First-principles data

Task: estimate the DFT (PBEsol) result for SiO2 (space group Imma, orthorhombic).
Answer: calculated smallest valence-to-conduction band gap at the same k-point 5.485 eV
In experiments on SiO2 (P42/mnm), the optical gap is 8.75 eV (single crystal, 290 K, optical absorption threshold).

Task: estimate the GW (G₀W₀@PBE) result for 4H-SiC (space group P6_3mc, hexagonal) (-1.2% biaxial strain in the (0001) plane).
Answer: calculated smallest valence-to-conduction band gap at the same k-point 4.291 eV
In experiments on unstrained SiC (cubic, F-43m), the smallest direct gap is 6.0 eV (300 K).

Q: What does HSEsol give for ordered TiS1.25Te0.25Se0.5 (space group Cm, monoclinic) (on the lattice of Sn4S5TeSe2) (remark: doubtful: a control may not isolate what it is meant to, or may not be quite as described)?
A: The calculated smallest valence-to-conduction band gap at the same k-point is 0.626 eV.

Task: estimate the GLLB-SC result for Al3B4N7 (space group Cm) (at 4 GPa).
Answer: calculated smallest valence-to-conduction band gap at the same k-point 5.628 eV

Q: What does WC give for YScO3 (space group P3m1, trigonal) (on the lattice of LaScO3)?
A: The calculated smallest valence-to-conduction band gap at the same k-point is 3.550 eV.

Q: What does DFT (PBE) give for Ag3AsSe3 (space group R3c, rhombohedral) (-3% biaxial strain in the (0001) plane, other dimensions held)?
A: The calculated smallest valence-to-conduction band gap at the same k-point is 0.920 eV.

Task: estimate the HSEsol result for BaSrO2 (space group R-3m) (-4.5% biaxial strain in the (0001) plane, other dimensions held).
Answer: calculated smallest valence-to-conduction band gap at the same k-point 3.749 eV

Q: What does r²SCAN+rVV10 give for PbHfO3 (space group I4/m, tetragonal)?
A: The calculated smallest valence-to-conduction band gap at the same k-point is 2.701 eV.
Measurements on PbHfO3 (perovskite, Pbam) find a band gap of 3.4 eV (optical measurement).

Q: What does PBE0 give for ordered MoS0.5SeTe0.5 (space group P3m1, trigonal) (at 8 GPa)?
A: The calculated smallest valence-to-conduction band gap at the same k-point is 2.245 eV.

Task: estimate the DFT (PBE) result for ordered Si0.25Ge0.75O2 (space group Immm, orthorhombic).
Answer: calculated smallest valence-to-conduction band gap at the same k-point 2.285 eV

Task: estimate the PBE+D3 result for AlBNP (space group P-6m2, hexagonal).
Answer: calculated smallest valence-to-conduction band gap at the same k-point 0.914 eV

Task: estimate the LAK result for Al2B3N5 (space group R3m, rhombohedral) (+1.5% uniaxial strain along [0001]).
Answer: calculated smallest valence-to-conduction band gap at the same k-point 4.498 eV